{"compound": "Rh5Zn", "space_group": "P4/mmm", "system": "+2.4% biaxial strain in the (001) plane", "method": "HSE06 hybrid DFT", "lowest optical phonon at the zone centre (negative if imaginary) [cm⁻¹]": 92.46}
{"compound": "cubic Zr₆PtZn", "space_group": "Pm3̄", "method": "GGA-PBEsol", "remark": "without LO-TO splitting", "highest zone-center phonon [cm⁻¹]": 233}
{"compound": "tetragonal LaNb₂Ru₃", "space_group": "P4/mmm", "method": "r2SCAN+SOC", "volume [Å³ per atom]": 18}
{"compound": "BaLaNi2P2", "space_group": "P-3m1", "method": "r2SCAN meta-GGA", "lowest optical phonon at the zone centre (negative if imaginary) [cm⁻¹]": 74.30}
{"compound": "2H-aluminum phosphide", "method": "r2SCAN meta-GGA", "highest zone-centre vibration of the computed cell [cm⁻¹]": 439.5}
{"compound": "BaMgS2", "space_group": "Pmmn", "method": "vdW-DF3-opt1", "volume [Å³ per atom]": 25}
{"compound": "Cs3Br2I", "space_group": "P-3m1", "method": "GGA-PBEsol", "theoretical band gap [eV]": 3.9}
{"compound": "orthorhombic Ti₂Cd", "space_group": "Fmmm", "method": "LDA (VWN)", "density of states within about 0.4 eV of the Fermi level [states/eV per atom]": 0.800}
{"compound": "In3Al3P5Sb", "space_group": "Cm", "method": "PBEsol+D3", "electron effective mass [electron masses]": 0.16}
{"compound": "monoclinic W₂GaC", "space_group": "Cm", "method": "HSE06 hybrid DFT", "volume [Å³ per atom]": 13}
{"compound": "hexagonal Zr₄GeC₂P", "space_group": "P6̄m2", "method": "PET-OMAD-S (machine-learned potential)", "formation energy [eV per atom]": -1.1}
{"compound": "hexagonal NbAu₂", "space_group": "P6/mmm", "method": "GGA-PBEsol", "volume [Å³ per atom]": 17, "experiment": "volume = 16.89 Å³/atom (diffraction)"}